First-principles data

compound  symmetry  system  expt.  method  calculated band gap [eV]
Ni2Mo3O8  P63mc  on the r2SCAN+U structure  band gap 1.7 eV (polar hexagonal A2Mo3O8 (kamiokite type), single crystal, optical transmittance)  CAM-B3LYP  5.92